Simulation summary

HSE06+D3 predicts that wurtzite-derived BeSiN2 has a shear modulus of a randomly oriented polycrystal of 192 GPa, an aggregate Young's modulus of 460 GPa, a Poisson's ratio (polycrystalline average) of 0.194, an elastic stiffness coefficient c11 of 548 GPa, an elastic stiffness coefficient c12 of 138 GPa and an elastic stiffness coefficient c13 of 89.2 GPa.
OFR2 predicts that Ga3Rh (P42/mnm, no. 136) has a formation energy of -0.40 eV atom⁻¹. Measurements on it find a formation enthalpy of -179 kJ/mol (by direct synthesis calorimetry).
B3LYP predicts that perovskite KCuF3 (I4/mcm) (remark: the highest of several in any direction) has a longitudinal-optical (LO) phonon frequency at the Brillouin zone center of 538 cm⁻¹.
PET-OMat (a learned potential that was trained on PBE), at its own relaxed structure and not DFT's predicts that Mn3B4 (Immm, no. 71) has a formation energy of -0.40 eV atom⁻¹. In experiments on it, the formation enthalpy is -236.4 kJ/mol (orthorhombic, 298 K).
PBE, Reuss's bound, as under hydrostatic pressure predicts that α-SnSe has a bulk modulus B of 22 GPa. Measurements on it find a bulk modulus of 31 GPa (isothermal).
r²SCAN0 predicts that Nb2Mn4O9 (P-3c1, no. 165) has a formation energy of -2.59 eV atom⁻¹.
B3LYP predicts that Li2MoO4 (R-3) has a calculated electronic band gap of 6.30 eV.
r2SCAN meta-GGA gives AgCs2F4 (Cmce, no. 64) a V/N of 21.3 Å3/atom. Experimentally, AgCs2F4 (I4/mmm) has a volume of 21.27 Å³/atom (diffraction).
PBE0 gives famatinite-type Cu3SbSe4 a calculated electronic band gap of 0.89 eV. Experiment gives it a band gap of 0.31 eV (298 K).
BEEF-vdW predicts that rutile ZnF2 (remark: without LO-TO splitting) has a highest phonon wavenumber at q = 0 (without LO–TO splitting) of 472 cm⁻¹. Experiment gives it a highest zone-centre phonon of 522 cm⁻¹ (rutile, B2g Raman).
SCAN gives L21 SnMnPd2 a net magnetization of 1.09 Bohr magnetons per atom. Experimentally, SnMnPd2 (Fm-3m) has a saturation moment per atom of 1.06 μB (L21, spontaneous magnetisation at 4.2 or 5 K).
r²SCAN0 predicts that PtSe2 (P-3m1, no. 164) (remark: it relaxed far from the starting structure; the highest polar mode's) has a TO phonon frequency at Γ of 248 cm⁻¹.
DFT (PBEsol) gives zircon VTbO4 a bulk modulus B of 140 GPa. In the lab, it shows a bulk modulus of 122 GPa (zircon, powder, 300 K, high-pressure synchrotron XRD).
revPBE predicts that VLaO4 (P21/c, no. 14) (remark: the highest polar mode's) has a TO phonon frequency at Γ of 838 cm⁻¹.
DFT (PBE) gives SiI4 (Pa-3, no. 205) a formation energy of -0.38 eV atom⁻¹. Experimentally, it has a formation enthalpy of -189.5 kJ/mol (298 K).
HSE06 hybrid DFT gives La3Te4 (I-43d) a unit-cell parameter a of 9.651 Å. When it is measured, a = 9.626 Å (cubic Th3P4 type, 300 K, powder XRD Rietveld).